Calculated properties

* rhombohedral Rb5InPb8 (R-3m), hole transport: HSE06+SOC 900 K Seebeck coefficient when doped to 1e+18 carriers per cubic centimeter -14 μV K⁻¹
* rhombohedral BaMn(BO3)2 (R-3): r²SCAN+SOC Mn orbital magnetic moment (spin quantization axis along c) -0.015 Bohr magnetons, orbital moment μ_L of Mn for spins parallel to the a axis -0.016 Bohr magnetons
* tetragonal Hf2Cu3Au (P4mm): r2SCAN meta-GGA electric field gradient V_zz at Au -3.89 ×10²¹ V/m², EFG asymmetry parameter η at the Au site 0.00, modulus of the gold nuclear quadrupole coupling e²Qq/h 51.4 MHz, max. NQR freq. (Au) 25.7 MHz
* tetragonal Fe5ZnGa2 (I4/mmm): r²SCAN+SOC Zn orbital magnetic moment (spin quantization axis along c) -0.001 Bohr magnetons, Ga orbital magnetic moment (spin quantization axis along c) 0.000 Bohr magnetons, orbital moment μ_L of Zn for spins parallel to the a axis -0.002 Bohr magnetons, orbital moment μ_L of Ga for spins parallel to the a axis -0.002 Bohr magnetons
* ScIrGa2 (Cmcm), 193Ir Mössbauer spectrum: r2SCAN meta-GGA Ir quadrupole splitting 2.01 mm/s, electric field gradient V_zz at Ir 12.7 ×10²¹ V/m², EFG asymmetry parameter η at the Ir site 0.37
* orthorhombic La2CoN (Immm): r²SCAN+SOC La orbital moment for magnetization along [0 1 0.01] -0.003 Bohr magnetons, N orbital moment for magnetization along [0 1 0.01] 0.002 Bohr magnetons, orbital moment μ_L of La for spins parallel to the a axis -0.002 Bohr magnetons, orbital moment μ_L of Co for spins parallel to the a axis 0.071 Bohr magnetons, orbital moment μ_L of N for spins parallel to the a axis -0.002 Bohr magnetons
* tetragonal SrCaMn2O6 (I-42m): r²SCAN+SOC magnetocrystalline anisotropy energy per unit volume 0.0090 MJ/m³, E_MAE 0.0030 meV per magnetic atom
* tetragonal Zr4AuGe (P4/mcc), recoil-free γ-ray resonance absorption by gold-197: r2SCAN meta-GGA Au quadrupole splitting 1.01 mm/s, electric field gradient V_zz at Au 9.53 ×10²¹ V/m², EFG asymmetry parameter η at the Au site 0.00
* a-Sb-Se-Te-Ge (27 at.% Se, 13 at.% Te and 7 at.% Ge, balance Sb): r²SCAN with HSE06's shift (remark: a learned potential made the glass; this method failed a lab check: Tauc gap, between like materials) computed Tauc bandgap E_g 0.526 eV
* Ni2PdPt (P4/mmm): r2SCAN meta-GGA electric field gradient V_zz at Pt 3.02 ×10²¹ V/m², EFG asymmetry parameter η at the Pt site 0.00
* BiCu3S3 (P212121), on the r2SCAN structure: G0W0 from PBE computed direct band gap 1.72 eV; vs lab value: BiCu3S3 (P212121): smallest direct gap 1.18 eV (film, 80 K, optical absorption onset)
* tetragonal Ba4SrO5 (I4/m), vanadium substitutional on Sr, in the growth that favours it most: r²SCAN with HSE06 band edges (remark: further charges may be stable) defect formation energy of the +3 charge state for E_F at the valence band edge -5.85 eV, defect formation energy of the +1 charge state for E_F at the valence band edge -1.26 eV